Ti8C5 [R-3m]
functional: SevenNet-l3i5 (machine-learned potential)
volume: 12.5 Å³/atom

HfMoTi2O8 [Cmmm]
functional: BLYP
remark: doubtful: it includes the strain energy of another functional's geometry
energy of formation: -2.98 eV/atom

Nb3V2CN4 [R-3m]
functional: GGA-PBE
density of states within about 0.2 eV of the Fermi level: 0.552 states/eV per atom

InGaS₂ [R3m, #160]
functional: PET-OMAD-S+D3(BJ) (machine-learned potential)
elastic constant C44: 15.90 GPa

ScGaAl₂N₄ [Pm, #6]
functional: GGA-PBEsol
volume: 11.6 Å³/atom

CdLu₂S₄ [Fd-3m, #227], in the MgLu₂S₄ lattice
functional: HSE06@PBE
calculated smallest direct gap: 2.091 eV
expt.: unstrained CdLu2S4 (Fd-3m): band gap = 2.5 eV (powder, 300 K, optical)

Ta₄NiAl₁₁ [C222, #21]
functional: GGA-PBE
volume: 15.6 Å³/atom

CsRbTeI₆ [F-43m, #216], uniaxial [001] strain of +1.5%
functional: GGA-PBEsol
energy relative to the unstrained cell: 0.319 meV/atom
uniaxial stress, positive in tension: 0.173 GPa

Pd₃Pt₃Si₂ [Pmmm, #47]
functional: DFT-LDA
density of states within about 0.2 eV of the Fermi level: 0.307 states/eV per atom

Fe₂Co₃Ag₃ [P4mm, #99], uniaxial [001] strain of +0.75%
functional: DFT-LDA
volume: 12.7 Å³/atom

laffittite (AgHgAsS₃), (001) biaxial strain, ε = -4.5%
functional: HSE06@PBE
calculated band gap: 2.17 eV
expt.: unstrained AgHgAsS3 (Cc): optical gap = 1.9 eV (at an unstated temperature)

Ga₅AlSb₆ [Pm, #6]
functional: DFT-LDA
remark: doubtful: the gap is so narrow that the bands may be crossed or inverted
calculated smallest direct gap: 0.051 eV

AgBiF₄ [Cmmm, #65]
functional: r²SCAN
energy of formation: -2.00 eV/atom

Pb2SnTiO6 [P4/mmm]
functional: SCAN
remark: doubtful: it includes the strain energy of another functional's geometry
energy of formation: -2.08 eV/atom

ReMoS₄, freestanding sheet, +0.8% in-plane uniaxial strain perpendicular to the shortest lattice vector
functional: PBE+rVV10L
calculated band gap: 0.00 eV

In₅Ga₃ [C2/m, #12]
functional: GGA-PBEsol
density of states at the Fermi level: 0.417 states/eV per atom